Computed values

Within r2SCAN+D3(BJ), the (10-10) surface of Sr2MgS3 (P-3m1) (7.0 Å film) is found to have a computed smallest direct gap of 2.690 eV.
an InGa4As2Sb3(11-20) slab (No. 160) (4.3 Å film) was studied in PBEsol, where its computed smallest direct gap equals 1.382 eV.
a BeZn3Se4(100) slab (No. 121) (11.0 Å film) was studied in HSE06, where its computed smallest direct gap equals 1.982 eV.
Within PBEsol, the (010) surface of Hg2Zn3Se4Te (Imm2) (4.2 Å film) is found to have a computed smallest direct gap of 0.981 eV.
Within HSE06, a CsNaPH(11-20) slab (No. 156) (10.2 Å film) is found to have a computed smallest direct gap of 1.650 eV.
SrCa2O3 (No. 164) was studied in LDA, where its computed smallest direct gap equals 3.566 eV.
a Mg2CdZn2Se5(100) slab (No. 44) (6.2 Å film) was studied in HISS, where its computed smallest direct gap equals 3.418 eV.
Within r2SCAN+SOC, a BaGaSbF(101) slab (No. 129) (8.3 Å film) is found to have a computed smallest direct gap of 0.896 eV.
Within EV93, a MgCdS2(010) slab (No. 33) (12.2 Å film) is found to have a computed smallest direct gap of 3.028 eV.
Within HISS, the (100) surface of B2NP (P-4m2) (13.0 Å film) is found to have a computed smallest direct gap of 2.160 eV.
Within HISS+SOC, an iridium trifluoride(11-20) slab (No. 167) (12.4 Å film) is found to have a computed smallest direct gap of 3.297 eV.
A nanosheet of Sn3S3Se2Te (No. 8) (1 layer) was studied in HSE12s+SOC, where its computed smallest direct gap equals 0.710 eV.
Within TASK, sodium peroxide (No. 71) is found to have a computed smallest direct gap of 4.291 eV.
Pb2CdS2Se (No. 1) was studied in HSE06, where its computed smallest direct gap equals 1.708 eV and its hole mass (harmonic mean over directions) equals 0.513 m_e.
Within PBEsol, a PbAl2TiO6(001) slab (No. 15) (11.1 Å film) is found to have a computed smallest direct gap of 2.603 eV.
Within HISS+SOC, a PbGe2F6(010) slab (No. 12) (10.4 Å film) is found to have a computed smallest direct gap of 4.805 eV.
The (010) surface of Cd4ZnSe2Te3 (Imm2) (6.6 Å film) was studied in sX-LDA, where its computed smallest direct gap equals 1.752 eV.
Within r2SCAN, a CdHgS2(100) slab (No. 33) (14.3 Å film) is found to have a computed smallest direct gap of 1.158 eV.
Within HSE06, an Ag2SiSe3(010) slab (No. 14) (3.4 Å film) is found to have a computed smallest direct gap of 2.776 eV.
a Ba5P4(001) slab (No. 64) (4.2 Å film) was studied in r2SCAN, where its computed smallest direct gap equals 0.701 eV.
a Sr3SiCl2(100) slab (No. 71) (12.2 Å film) was studied in LDA (remark: doubtful: the gap is so narrow that the bands may be crossed or inverted), where its computed smallest direct gap equals 0.043 eV.
LiO2Cl (P42/ncm) was studied in r2SCAN+D3(BJ), where its computed smallest direct gap equals 3.004 eV.
A nanosheet of Sc2STe2 (No. 8) (2 layers) was studied in LDA (remark: doubtful: the gap is so narrow that the bands may be crossed or inverted), where its computed smallest direct gap equals 0.148 eV.
a cadmium diarsenide(001) slab (No. 92) (5.1 Å film) was studied in HSE06, where its computed smallest direct gap equals 2.098 eV.
a KNaZnSe2(001) slab (No. 15) (10.8 Å film) was studied in PBEsol, where its computed smallest direct gap equals 1.941 eV.
a pyrite-type GeN2(001) slab (9.4 Å film) was studied in HISS, where its computed smallest direct gap equals 3.433 eV.
The (110) surface of Ba3ZnN2O (P4/mmm) (14.4 Å film) was studied in r2SCAN+SOC, where its computed smallest direct gap equals 0.620 eV.
Within HISS, a scheelite lutetium orthovanadate(101) slab (4.5 Å film) is found to have a computed smallest direct gap of 6.095 eV. Experiment gives bulk LuVO4 (I41/amd) a band gap of 3.87 eV (luminescence excitation spectra).
Within PBEsol, a Ca2AsH(100) slab (No. 129) (8.7 Å film) is found to have a computed smallest direct gap of 1.388 eV.
Within LDA, a Mg2SnSiAs4(100) slab (No. 82) (12.0 Å film) is found to have a computed smallest direct gap of 0.898 eV.
a Cs2InBiI6(10-10) slab (No. 148) (10.2 Å film) was studied in BEEF-vdW, where its computed smallest direct gap equals 1.187 eV.
Within HISS, Nb2Sn3S10 (No. 12) is found to have a computed smallest direct gap of 0.669 eV.